| Formula | Space group | System | Functional | Result | experiment |
|---|---|---|---|---|---|
| caesium iodide | - | (001)-oriented film, ≈12 Å thick, Cs → Ag substitution at the outermost Cs sites | rSCAN | calculated E_g^dir 1.265 eV | - |
| BaCu3Ga4 | P4/mmm | neutral Cu vacancy (5-fold site), 32-atom cell, from the pure elements | PBE | E_form 0.3 eV | - |
| hexagonal tantalum(IV) selenide | P63/mmc | 2D sheet, 3-layer-thick film | optB88-vdW | work function φ 5.6 eV | TaSe2 (P63/mmc): work function = 5.5 eV (film, 4 layers, in-situ ultraviolet photoemission) |
| triclinic ordered CsGaTe0.5S1.5 | P1 | - | PET-OMat-S+D3(BJ) (machine-learned potential) | aggregate shear-wave velocity V_S 1.401 km/s; Debye temperature from elastic constants 144.9 K | - |
| orthorhombic CoNiGeSi | Pmm2 | (110) slab, film thickness 6.7 Å | PBEsol | specific surface energy 1.3 J m⁻² | - |
| trigonal Cd2ZnSeTe2 | P3m1 | - | PET-OMAD-S (machine-learned potential) | V/N 30 A^3/atom | - |
| tetragonal BaCu2As2 | I4/mmm | - | PBEsol | length of lattice vector a 4.183 Å; lattice parameter c 11.34 Å | a = 4.446, c = 10.07 Å |
| zincblende Si0.5Ge0.5 | - | (110) slab, H-capped slab of thickness 15.9 Å | PBE0@PBE | ionization potential (IP) 5.2 eV | - |
| rhombohedral GeBi2S2Te2 | R3m | 2D sheet, 1 monolayer | HSEsol | calculated E_g^dir 1.468 eV | - |
| MgZnNF | P-6m2 | - | PBEsol | calculated band gap E_g 0.0 eV | - |
| gamma-molybdenum monocarbide | P-6m2 | (11-20) slab, film thickness 8.8 Å | PET-OMAD-S (machine-learned potential) | specific surface energy 3.6 J m⁻² | - |
| trigonal HfSeTe | P3m1 | 2D sheet, 3-layer-thick film | optB86b-vdW | density of electronic states g(E) within roughly 0.2 eV on either side of the Fermi level 0.195 states/eV per atom | - |